Crystal, Space group, System, Theory, Remark, Result, expt.
AlSiGeTaO8, I-4m2, -, DFT (r2SCAN), -, electron effective mass 1.10 mₑ, -
Y3Sc2InN6, P2/m, +0.75% uniaxial strain along [100], PET-OMat-S+D3(BJ) (machine-learned potential), -, cell volume per atom 13.1 A^3/atom, -
SnZrO3, Pm-3m, at 5 GPa, DFT (PBEsol), -, a-axis lattice constant 4.083 Å; ρ 6.293 g/cm^3; mean NN distance 2.211 Å; ⟨d⟩ from the Sn site to its 12 NNs 2.887 Å, -
tetragonal V3NbC4, P4/mmm, -, DFT (PBE), -, ΔE_f -0.46 eV per atom, -
rhombohedral Lu3InGaN5, R3m, -, DFT (PBE), doubtful: it includes the strain energy of another functional's geometry, ΔE_f -0.98 eV per atom, -
orthorhombic HfWSiPd, Pmmm, pressure: 2.5 GPa, SevenNet-l3i5 (machine-learned potential), doubtful: it relaxed to a cell whose proportions differ from the given one's by over 8%, cell volume per atom 15.7 A^3/atom, -
rock-salt CaSe, Fm-3m, at 0.5 GPa, DFT (LDA), -, computed energy gap 1.94 eV, CaSe (Fm-3m) at ambient pressure: band gap = 3.85 eV
monoclinic TiSiC2, Cm, -, DFT (PBEsol), doubtful, hole effective mass m_h* harmonically averaged over directions 2.515 mₑ, -
layered perovskite La2Ag2Ti3O10, -, -, PBE+U, -, electron effective mass 0.66 mₑ, -
trigonal ZnCdSeTe, P3m1, "biaxial ε_∥ = +2%, (11-20) plane", DFT (PBEsol), -, elastic strain energy 5.361 meV/atom; average in-plane stress (tensile positive) 1.598 GPa, -
Cs2LiIrC6N6, Fm-3m, +2.4% biaxial strain in the (001) plane, DFT (LDA), doubtful, hole effective mass m_h* harmonically averaged over directions 1.886 mₑ, -
monoclinic CaLa2TiO6, P21/c, [010] axis strained uniaxially by -0.75%, MACE-MPA-0 (machine-learned potential), -, "elastic strain energy 0.360 meV/atom; uniaxial stress (+ tensile, − compressive) -1.109 GPa", -